First-principles data

Experimentally, K2AgVS4 (Fddd) has a = 5.807, b = 12.939, c = 22.296 Å (diffraction, on the paper's own axes). K2AgVS4 (Fddd, #70) was studied in HSEsol, where its lattice parameter along the a axis equals 5.736 Å, its length of lattice vector b equals 12.913 Å and its c equals 22.060 Å.